1. Be (P42/mnm): rVV10 volume 7.9 Å³ per atom; vs experiment: Be (P63/mmc): volume 8.11 Å³/atom (diffraction)
2. Hf2Sr2SiCl5 (Immm): vdW-DF2 volume 27.1 Å³ per atom
3. Fe4N (tetrairon nitride) (Pm-3m): DFT (PBE) (remark: doubtful) volume 11.0 Å³ per atom; vs experiment: Fe4N (P-43m): volume 10.89 Å³/atom (diffraction)
4. Zn2As2O7 (zinc pyroarsenate) (C2/m), +2% uniaxial strain along [010]: r2SCAN meta-GGA volume 12.0 Å³ per atom; vs experiment: unstrained Zn2As2O7 (C2/c): volume 12.13 Å³/atom (240 K, diffraction)
5. Fe3SnGe (R3m), -2.25% biaxial strain in the (0001) plane: DFT (PBE) volume 14.5 Å³ per atom
6. Pb4S2SeTe (Pm), +2.25% biaxial strain in the (100) plane: rev-vdW-DF2 volume 30.3 Å³ per atom
7. LaBaAgTeO6 (F-43m): r2SCAN meta-GGA volume 14.6 Å³ per atom
8. sinoite (disilicon dinitride oxide): r2SCAN meta-GGA volume 11.9 Å³ per atom; vs experiment: volume 11.82 Å³/atom (diffraction)
9. MoNbS4 (P-6m2): PBE+D3(BJ) volume 17.9 Å³ per atom
10. GaInSc2S6 (Cm): DFT-LDA volume 20.4 Å³ per atom
11. FeTi2ScO6 (R3): DFT (PBEsol) volume 10.5 Å³ per atom
12. GaB3N2Sb2 (Pmm2): rev-vdW-DF2 volume 16.5 Å³ per atom
13. LiCl (lithium chloride) (F-43m): rev-vdW-DF2 volume 20.5 Å³ per atom; vs experiment: LiCl (Fm-3m): volume 17.00 Å³/atom (diffraction)
14. PtSrAs (P63/mmc), -2.4% uniaxial strain along [1-100]: PET-OMat-S (machine-learned potential) volume 24.1 Å³ per atom
15. rock-salt sodium hydride: DFT (PBEsol) volume 13.8 Å³ per atom; vs experiment: volume 14.53 Å³/atom (diffraction)
16. GaScN2 (R-3m): SevenNet-l3i5 (machine-learned potential) volume 10.7 Å³ per atom